PET-OMAD-S (machine-learned potential) gives TaWC2 [Pmm2] (under biaxial strain of +1% in the (001) plane) a mean atomic volume of 10.9 A^3/atom. PBE+D3(BJ) gives In2O3 [Fdd2] a mean atomic volume of 12.5 A^3/atom. In experiments on In2O3 (R-3c), the volume is 12.61 Å³/atom (diffraction). DFT-PBE gives TaVN2 [P-6m2] a mean atomic volume of 9.9 A^3/atom. PET-OMat-S (machine-learned potential) gives PdPtSi2 [P21/m] (-1% uniaxial strain parallel to [010]) a mean atomic volume of 15.2 A^3/atom. DFT-PBEsol predicts that NiFe [P2/m] has a mean atomic volume of 10.8 A^3/atom. Measurements on NiFe (P4/mmm) find a volume of 11.49 Å³/atom (diffraction). DFT-PBEsol gives AuInSe2 [P-4m2] a mean atomic volume of 27.2 A^3/atom. DFT-PBE gives pre-perovskite PbTiO3 [I4/m] (under biaxial strain of +1.5% in the (001) plane) a mean atomic volume of 15.7 A^3/atom. Experiment gives unstrained PbTiO3 (I4/m) a volume of 14.65 Å³/atom (293 K, diffraction). MACE-MPA-0 (machine-learned potential) predicts that In3Ga2Al3N8 [Pm] has a mean atomic volume of 12.7 A^3/atom. DFT-PBE gives SnO2 [C2221] a mean atomic volume of 23.6 A^3/atom. In the lab, SnO2 (P42/mnm) shows a volume of 11.91 Å³/atom (diffraction). MACE-MPA-0+D3(BJ) (machine-learned potential) predicts that MoSeTe [P63mc] has a mean atomic volume of 22.4 A^3/atom. GFN1-xTB (tight binding) gives WC-type ZrS [P-6m2] a mean atomic volume of 19.9 A^3/atom. When ZrS (P4/nmm) is measured, the volume is 19.88 Å³/atom (diffraction). DFT (LDA) predicts that orthorhombic-II HfO2 (under biaxial strain of +2% in the (010) plane) has a mean atomic volume of 9.7 A^3/atom. Experiment gives unstrained HfO2 (P21/c) a volume of 11.53 Å³/atom (diffraction). PET-MAD-S 1.6 (machine-learned potential) predicts that CSi3 [P3m1] (P = 1.5 GPa) has a mean atomic volume of 15.3 A^3/atom. DFT-PBEsol gives wurtzite AlN [P63mc] a mean atomic volume of 10.5 A^3/atom. When it is measured, the volume is 10.43 Å³/atom (diffraction). DFT-PBE gives AlB2-type NbB2 [P6/mmm] a mean atomic volume of 9.3 A^3/atom. RPBE predicts that WZ GaAs (under biaxial strain of -0.75% in the (0001) plane) has a mean atomic volume of 24.1 A^3/atom. Experiment gives unstrained GaAs (F-43m) a volume of 22.59 Å³/atom (diffraction). DFT-PBEsol gives MgCdW2O6 [Pmn21] (under biaxial strain of -3.6% in the (010) plane) a mean atomic volume of 10.5 A^3/atom. revPBE predicts that MgSiNi3 [Pm-3m] has a mean atomic volume of 15.5 A^3/atom. MACE-MPA-0 (machine-learned potential) gives SrCaRu2O6 [P4/mmm] (P = 4 GPa) a mean atomic volume of 12.1 A^3/atom. PET-OMAD-S (machine-learned potential) predicts that TiNbGe2Si2 [C2] has a mean atomic volume of 14.9 A^3/atom. DFT (LDA) gives CoTe [P63/mmc] a mean atomic volume of 16.5 A^3/atom. LAK gives TaNbN2 [P2/m] (at 12 GPa) a mean atomic volume of 10.9 A^3/atom. PET-MAD-S 1.6 (machine-learned potential) predicts that HfTaAlC [P-3m1] (+1.2% uniaxial strain parallel to [0001]) has a mean atomic volume of 15.4 A^3/atom. DFT-PBEsol predicts that Y [R-3m] (P = 6 GPa) has a mean atomic volume of 27.4 A^3/atom. Measurements on Y (P63/mmc) at ambient pressure find a volume of 33.01 Å³/atom (diffraction).